Simulation summary

As measured, AlScO3 (Pnma) has a linear thermal expansion coefficient of 9 10⁻⁶/K (283 to 1373 K, high-temperature X-ray powder diffraction). fully quasi-harmonic phonons in HSE06 (with r²SCAN's k-mesh correction) gives AlScO$_{3}$ perovskite in Pnma a mean linear thermal expansion at 300 K in the full quasi-harmonic approximation by HSE06 of 7.5 10⁻⁶/K.